Formula & Space group & Method & Remark & Result & measured \\
\hline
TiOF & P4/mmm, tetragonal & r2SCAN & the magnetic order is undecided & highest magnetic moment on any atom 0.22 μ_B; volume magnetization μ$_{0M}$ 0.00 T; magnitude of the spin polarization at the Fermi level 0.00 %; min(E$_{non}$-FM) − E$_{FM}$ -2 meV per magnetic atom & - \\
Mn2GeO4 & Fd-3m & r2SCAN+U & - & highest magnetic moment on any atom 4.22 μ_B; volume magnetization μ$_{0M}$ 0.00 T; min(E$_{non}$-FM) − E$_{FM}$ -56 meV per magnetic atom & - \\
NdSr$_{3}$Ge$_{4}$O$_{12}$ & Ia$\bar{3}$, cubic & r2SCAN+rVV10 & 4f moments left out & highest magnetic moment on any atom 0.19 μ_B; volume magnetization μ$_{0M}$ 0.00 T; min(E$_{non}$-FM) − E$_{FM}$ -32 meV per magnetic atom & - \\
FeMnB$_{3}$ & Cmcm, orthorhombic & r2SCAN & - & highest magnetic moment on any atom 2.59 μ_B; volume magnetization μ$_{0M}$ 0.00 T; magnitude of the spin polarization at the Fermi level 0.00 %; min(E$_{non}$-FM) − E$_{FM}$ -77 meV per magnetic atom & - \\
Ti$_{2}$GdTlO$_{6}$ & Cmc2$_{1}$, orthorhombic & r2SCAN & - & highest magnetic moment on any atom 6.87 μ_B; volume magnetization μ$_{0M}$ 0.00 T; min(E$_{non}$-FM) − E$_{FM}$ -1 meV per magnetic atom & - \\
RuCoN$_{2}$ & I$\bar{4}$2d, tetragonal & r2SCAN & - & highest magnetic moment on any atom 0.96 μ_B; volume magnetization μ$_{0M}$ 0.19 T; magnitude of the spin polarization at the Fermi level 19 %; min(E$_{non}$-FM) − E$_{FM}$ 14 meV per magnetic atom & - \\
PdCu$_{2}$O$_{4}$ & I4$_{1}$/a, tetragonal & r2SCAN+U & the magnetic order is undecided & highest magnetic moment on any atom 0.14 μ_B; volume magnetization μ$_{0M}$ 0.04 T; magnitude of the spin polarization at the Fermi level 79 % & - \\
FeMo$_{8}$Ta & P4mm, tetragonal & r2SCAN & the magnetic order is undecided & highest magnetic moment on any atom 2.72 μ_B; volume magnetization μ$_{0M}$ 0.17 T; magnitude of the spin polarization at the Fermi level 13 %; min(E$_{non}$-FM) − E$_{FM}$ 3.5 meV per magnetic atom & - \\
KCoO2 & Pbca & r2SCAN+U+rVV10 & - & highest magnetic moment on any atom 2.71 μ_B; volume magnetization μ$_{0M}$ 0.00 T; min(E$_{non}$-FM) − E$_{FM}$ -257 meV per magnetic atom & - \\
NiMg$_{4}$O$_{5}$ & R$\bar{3}$m, rhombohedral & r2SCAN+U & the magnetic order is undecided & highest magnetic moment on any atom 1.69 μ_B; volume magnetization μ$_{0M}$ 0.25 T; min(E$_{non}$-FM) − E$_{FM}$ 0.0 meV per magnetic atom & - \\
Nb$_{3}$Cr$_{2}$ScO$_{12}$ & P2/c, monoclinic & r2SCAN & - & highest magnetic moment on any atom 2.40 μ_B; volume magnetization μ$_{0M}$ 0.00 T; min(E$_{non}$-FM) − E$_{FM}$ -2 meV per magnetic atom & - \\
Ti$_{2}$MnO$_{5}$ & P$\bar{1}$, triclinic & r2SCAN+U & - & highest magnetic moment on any atom 4.05 μ_B; volume magnetization μ$_{0M}$ 0.00 T; min(E$_{non}$-FM) − E$_{FM}$ -5 meV per magnetic atom & - \\
FeMn$_{2}$KO$_{6}$ & Cmcm, orthorhombic & r2SCAN+U & the magnetic order is undecided & highest magnetic moment on any atom 3.96 μ_B; volume magnetization μ$_{0M}$ 0.00 T; min(E$_{non}$-FM) − E$_{FM}$ -40 meV per magnetic atom & - \\
Ga$_{3}$Co$_{2}$ & P$\bar{3}$m1, trigonal & r2SCAN & the magnetic order is undecided & highest magnetic moment on any atom 0.71 μ_B; volume magnetization μ$_{0M}$ 0.23 T; magnitude of the spin polarization at the Fermi level 43 %; min(E$_{non}$-FM) − E$_{FM}$ 1 meV per magnetic atom & - \\
Y$_{2}$Gd$_{2}$O$_{4}$TeF$_{2}$ & I4/mmm, tetragonal & r2SCAN & - & highest magnetic moment on any atom 6.85 μ_B; volume magnetization μ$_{0M}$ 0.00 T; min(E$_{non}$-FM) − E$_{FM}$ -3 meV per magnetic atom & - \\
CuO & P4/mbm, tetragonal & r2SCAN+U & - & highest magnetic moment on any atom 0.66 μ_B; volume magnetization μ$_{0M}$ 0.29 T; min(E$_{non}$-FM) − E$_{FM}$ -67 meV per magnetic atom & CuO (C2/c): ordered moment = 0.64 μB (for Cu) \\